{"formula": "Zr2SSeTe2", "sg": "P3m1, No. 156", "case": "(0001) biaxial strain, ε = -3%", "xc": "r2SCAN+rVV10", "unit-cell parameter a [Å]": 3.746, "unit-cell parameter c [Å]": 13.10, "volumetric mass density [g cm⁻³]": 5.724, "average distance from each atom to its closest neighbor [Å]": 2.699, "minimum first-shell coordination distance d_min of Te [Å]": 2.892, "maximum distance from Te to its first-shell neighbors [Å]": 2.902}
{"formula": "Y3HfZr2P6", "sg": "C2/m, No. 12", "xc": "BEEF-vdW", "electronic DOS in a window of about ±0.4 eV centered on the Fermi energy [states/eV per atom]": 0.372, "ΔE_mix vs. R-3m YHfP2 and R-3m YZrP2 [meV per atom]": -0.396}
{"formula": "Ga2SSe2", "sg": "Cm, No. 8", "xc": "DFT (r2SCAN)", "remark": "without LO-TO splitting", "highest-frequency Γ mode without LO–TO splitting [1/cm]": 332}
{"formula": "Cu2TlBSe4", "sg": "I-4", "xc": "r2SCAN+SOC", "mean atomic volume [A^3/atom]": 21.0}
{"formula": "Co2Pt2NiAl", "sg": "P4mm", "xc": "DFT (r2SCAN)", "enthalpy of formation [eV atom⁻¹]": -0.25}
{"formula": "HfZrSe2Te2", "sg": "P-3m1, No. 164", "case": "+1% biaxial strain parallel to (0001), zero out-of-plane strain", "xc": "rVV10", "electronic DOS in a window of about ±0.2 eV centered on the Fermi energy [states/eV per atom]": 0.259, "total energy per atom referenced to zero strain [meV per atom]": 1.881, "⟨σ∥⟩ (tension positive) [GPa]": 1.056}
{"formula": "NaAg3HfS4", "sg": "P-43m, No. 215", "xc": "vdW-DF3-opt1", "enthalpy of formation [eV atom⁻¹]": -0.83}
{"formula": "CsRbLi4AsP", "sg": "Pmm2", "xc": "DFT-PBEsol", "isotropic aggregate VS [km/s]": 2.042, "θD from the mean sound velocity [K]": 231.9}
{"formula": "AgAuCl4", "sg": "C2/c, No. 15", "xc": "rVV10", "mean atomic volume [A^3/atom]": 24.5, "observed": "volume 24.88 Å³/atom (diffraction)"}
{"formula": "stannite-type Cu2CdGeTe4", "xc": "DFT (LDA)", "remark": "without LO-TO splitting", "highest-frequency Γ mode without LO–TO splitting [1/cm]": 222}
{"formula": "TaNiCu2", "sg": "P4/mmm, No. 123", "xc": "HISS", "remark": "without LO-TO splitting", "highest-frequency Γ mode without LO–TO splitting [1/cm]": 256}
{"formula": "rock-salt BaO", "sg": "Fm-3m", "case": "-1% biaxial strain in the (001) plane", "xc": "rigid-ion Morse (force field)", "total energy per atom referenced to zero strain [meV per atom]": 2.040, "⟨σ∥⟩ (tension positive) [GPa]": -1.615}
{"formula": "Ti6PdAg", "sg": "Pm-3", "xc": "EAM (force field)", "shear modulus (VRH average) [GPa]": 15.58, "isotropic Young's modulus in the Voigt–Reuss–Hill (VRH) scheme [GPa]": 44.52, "elastic stiffness constant C11 [GPa]": 201.4, "elastic stiffness constant C12 [GPa]": 55.55, "elastic stiffness constant C44 [GPa]": 0.88, "isotropic Poisson ratio (VRH)": 0.429}
{"formula": "Hf2ZrRh", "sg": "P4/mmm, No. 123", "case": "+1.6% uniaxial strain parallel to [110]", "xc": "PET-MAD-S 1.6 (machine-learned potential)", "softest optical mode frequency at q = 0 (negative if unstable) [1/cm]": 80.87}
{"formula": "MgBiSbF12", "sg": "P1, No. 1", "case": "(001) biaxial strain, ε = +3%", "xc": "r2SCAN+D3(BJ)", "total energy per atom referenced to zero strain [meV per atom]": 4.149, "⟨σ∥⟩ (tension positive) [GPa]": 1.594}
{"formula": "GaAlB2Sb4", "sg": "Pmm2, No. 25", "case": "(001) biaxial strain, ε = +3%", "xc": "PET-OMat-S (machine-learned potential)", "remark": "without LO-TO splitting", "highest-frequency Γ mode without LO–TO splitting [1/cm]": 481}